Simulation summary

HfSiSe4 in I4_1/amd, No. 141 by PBEsol => wavenumber of the lowest-lying optical phonon at the Brillouin zone centre (negative if imaginary) -41.50 cm^-1
Ruddlesden–Popper Sr4Ti3O10, -1% biaxial strain parallel to (001) by r2SCAN => wavenumber of the lowest-lying optical phonon at the Brillouin zone centre (negative if imaginary) 76.95 cm^-1, average high-frequency dielectric constant 5.097, directionally averaged long-wavelength refractive index 2.258, double refraction (n_e − n_o) -0.051; vs measured: unstrained Sr4Ti3O10 (I4/mmm): electronic permittivity 4.7 (powder, infrared reflectivity fit)